Simulation summary

When orthorhombic TaPd5Ag2 [Fmmm, orthorhombic] is calculated with r²SCAN, the unit-cell parameter a is 5.643 Å, the b-axis length is 5.644 Å, the c-axis length is 15.73 Å, the density is 12.31 g/cm3, the average nearest-neighbor distance is 2.752 Å and the Ta–neighbour distance averaged over the 12 closest atoms is 2.759 Å. We ran r²SCAN on orthorhombic SrAu3Sn3 [Pmmn, orthorhombic] and found that its unit-cell parameter a is 4.677 Å, its b-axis length is 7.577 Å, its c-axis length is 9.538 Å, its density is 10.17 g/cm3, its average nearest-neighbor distance is 2.882 Å and its shortest interatomic distance d_min is 2.775 Å. We ran GGA-PBEsol on Heusler HoCu2In and found that its unit-cell parameter a is 6.536 Å. Measurements on HoCu2In (Fm-3m) find a = 6.576 Å (diffraction). We ran r²SCAN on Ge13Si3 [R3m] and found that its unit-cell parameter a is 3.977 Å and its c-axis length is 77.94 Å. We ran r²SCAN on trigonal Nb10Ge7 [P-31m, trigonal] and found that its unit-cell parameter a is 7.807 Å and its c-axis length is 5.390 Å. We ran GGA-PBEsol on tetragonal Ti4MnRh3 [P4/mmm, tetragonal] and found that its unit-cell parameter a is 2.949 Å, its c-axis length is 12.83 Å, its density is 8.260 g/cm3, its average nearest-neighbor distance is 2.612 Å and its Rh–neighbour distance averaged over the 14 closest atoms is 2.831 Å. When Bi_Mg in rhombohedral magnesium carbodiimide [R-3m, rhombohedral] (1-in-8 replacement) is calculated with r²SCAN, the unit-cell parameter a is 3.391 Å, the c-axis length is 14.10 Å, the average distance from the dopant site to its 6 nearest neighbors is 2.478 Å and the volumetric strain based on volume per atom is 7.765 %. We ran r²SCAN on hexagonal Rh3Co7 [P-6m2, hexagonal] and found that its unit-cell parameter a is 2.590 Å and its c-axis length is 20.45 Å. We ran HSE06 on Sr2GeO4 [I4/mmm] and found that its unit-cell parameter a is 3.836 Å, its c-axis length is 12.34 Å, its density is 5.703 g/cm3, its average nearest-neighbor distance is 2.073 Å and its Ge–neighbour distance averaged over the 6 closest atoms is 1.909 Å. We ran r²SCAN on Sn_Si (site 2 of 2) in triclinic AuSiAs [P1, triclinic] (1-in-12 replacement) and found that its unit-cell parameter a is 4.841 Å, its b-axis length is 4.843 Å, its c-axis length is 6.270 Å, its average distance from the dopant site to its 4 nearest neighbors is 2.595 Å and its volumetric strain based on volume per atom is 1.788 %. When triclinic Ga7N2P2As3 [P1, triclinic] is calculated with r²SCAN, the unit-cell parameter a is 3.748 Å, the b-axis length is 6.427 Å and the c-axis length is 11.12 Å. We ran r²SCAN on Al_Pt in PtCoO2 delafossite (1-in-7 replacement) and found that its unit-cell parameter a is 2.817 Å, its c-axis length is 17.75 Å, its average distance from the dopant site to its 2 nearest neighbors is 1.917 Å and its volumetric strain based on volume per atom is -0.556 %. We ran r²SCAN+D3(BJ) on Ta substituting for Nb (site 1 of 2) in Hf2ZrNb2S10 [P3m1] (1 in 6) and found that its unit-cell parameter a is 3.539 Å, its c-axis length is 29.33 Å, its average distance from the dopant site to its 6 nearest neighbors is 2.484 Å and its volumetric strain based on volume per atom is -0.015 %. We ran r²SCAN on trigonal LaNi3GaB [P-31m, trigonal] and found that its unit-cell parameter a is 5.353 Å and its c-axis length is 6.603 Å. When Cs2TlAs [P21/m] is calculated with r²SCAN, the unit-cell parameter a is 8.269 Å, the b-axis length is 5.095 Å, the c-axis length is 8.507 Å and the lattice parameter β (conventional cell) is 112.0 °. We ran r²SCAN on Fe substituting for Cr in CrPt7 [Fm-3m] (1 in 4) and found that its unit-cell parameter a is 7.849 Å, its average distance from the dopant site to its 12 nearest neighbors is 2.754 Å and its volumetric strain based on volume per atom is -0.057 %.